Computed values

At the HSE06 hybrid DFT level, C15b Laves phase MgCu₄Sn (-2% equibiaxial strain in (001)) shows a N(E) within ~0.2 eV of EF of 0.121 states/eV per atom, a ΔE vs. the undeformed cell of 6.982 meV/atom and an average in-plane stress (σxx + σyy)/2 (tensile > 0) of -4.039 GPa.
At the MACE-MPA-0 (machine-learned potential) level, Ga₂Al₂N₃P [Cm] (remark: without LO-TO splitting) shows a maximum zone-center phonon frequency (no LO-TO splitting) of 616 1/cm.
At the r2SCANh level, Sb₂Se₂Te [R-3m] (-3% axial strain in the [0001] direction) shows a calculated direct band gap of 0.528 eV.
At the r2SCAN meta-GGA level, SrAg₄Sb₂ [R-3m] shows a N(E) within ~0.2 eV of EF of 0.130 states/eV per atom.
At the r2SCAN meta-GGA level, TiPtSi [F-43m] (at p = 8 GPa) shows a volume per atom of 16.2 Å3/atom.
At the HSE06 hybrid DFT level, Sc₂Pb [P6₃/mmc] shows a ΔHf of -0.41 eV/atom.
According to r2SCAN meta-GGA, Al₄B₂As₃Sb₃ [P3m1] has a ρ_calc of 4.314 g/cc, a mean NN distance of 2.378 Å, a unit-cell parameter a of 4.004 Å and an avg. NN distance at the Al site (4 neighbors) of 2.539 Å.
At the PET-MAD-S 1.6 (machine-learned potential) level, PtN2 [Pa-3] shows an average lattice thermal conductivity at 300 K of 243.9 W m-1 K-1 and a lattice thermal conductivity (κxx + κyy + κzz)/3 at 300 K with one isotope per element of 267.0 W m-1 K-1.
At the GGA-PBEsol level, Zr₃Pt₂RhZn₃ [P-62m] (remark: without LO-TO splitting) shows a maximum zone-center phonon frequency (no LO-TO splitting) of 217 1/cm.
At the BEEF-vdW level, Y₆Pd₂LiAg₃ [I4mm] shows a N(E) within ~0.4 eV of EF of 0.840 states/eV per atom and a formation energy referenced to the P4/mmm phases of Y₃PdAg₂ and Y₃PdLi₂ of -7.738 meV/atom.
At the r2SCAN meta-GGA level, TaNi₆In [P4/mmm] shows a volume per atom of 12.3 Å3/atom.
At the r2SCAN meta-GGA level, TiIrAuCu [Pmmm] (lattice parameters set to TiIrRhCu values) shows a mean NN distance of 2.634 Å and an avg. NN distance at the Au site (12 neighbors) of 2.682 Å.
According to GGA-PBEsol, InGaAl₂Sb₄ [Amm2] has a Debye temperature from elastic wave velocities of 246.8 K.
According to vdW-DF3-opt2, V₂Te [P4/nmm] has an elastic tensor component C33 of 82.35 GPa, an elastic tensor component C44 of 11.90 GPa and a Poisson's ratio (Hill) of 0.324.
At the AM05 level, BaCa₂SrNb₂O₉ [P-3m1] shows a calculated bandgap of 3.09 eV.
At the GGA-PBEsol level, Hf₂PdAg₃ [P4mm] shows a minimum optical phonon frequency ω_min at the Γ point (imaginary modes negative) of 80.03 1/cm, a phonon-limited basal-plane resistivity at 300 K of 28.26 micro-ohm cm, an e-ph resistivity at 300 K (I ∥ c) of 82.66 micro-ohm cm, a λe-ph of 0.343 and a mean free path le of conduction electrons at 300 K of 7.209 nm.
At the MACE-MPA-0 (machine-learned potential) level, Ag₅In [P-62m] shows a ΔHf of -0.04 eV/atom.
According to HSE06 hybrid DFT, Sr₄GeS₅ [I4] (at p = 4 GPa) (remark: without LO-TO splitting) has a maximum zone-center phonon frequency (no LO-TO splitting) of 270 1/cm.
At the GGA-PBEsol level, Ta₂MoC₂Si [I4mm] shows a resistivity–mean free path product in the basal plane of 9.378 10⁻¹⁶ Ω m², a product of resistivity and electron mean free path along the c direction of 73.80 10⁻¹⁶ Ω m², a Poisson's ratio (Hill) of 0.273, a polycrystalline longitudinal sound velocity of 6.014 km s⁻¹, a speed of sound (shear waves, polycrystal) of 3.358 km s⁻¹ and a Debye temperature from elastic wave velocities of 471.1 K.
According to GGA-PBEsol, Tl₂In₂BrCl₅ [P1] has a ΔHf of -1.01 eV/atom.
Experimentally, ZrS (P4/nmm) has a volume of 19.88 Å³/atom (diffraction). According to r2SCAN+SOC, WC-type zirconium monosulfide has a volume per atom of 17.9 Å3/atom.
According to r2SCAN-L, MgCdSnS3 [P3m1] (+0.5% biaxial strain in the (11-20) plane) has a volume per atom of 21.0 Å3/atom.
At the r2SCAN meta-GGA level, SrPd₂In [P6₃/mmc] (-0.5% axial strain in the [11-20] direction) shows a N(E) within ~0.2 eV of EF of 0.458 states/eV per atom, a ΔE vs. the undeformed cell of 0.094 meV/atom and a uniaxial stress (+ tensile, − compressive) of -0.327 GPa.
At the DD-PBE0 level, double perovskite Sr2AlTaO6 [Fm-3m] (at 8 GPa) shows a calculated bandgap of 5.80 eV.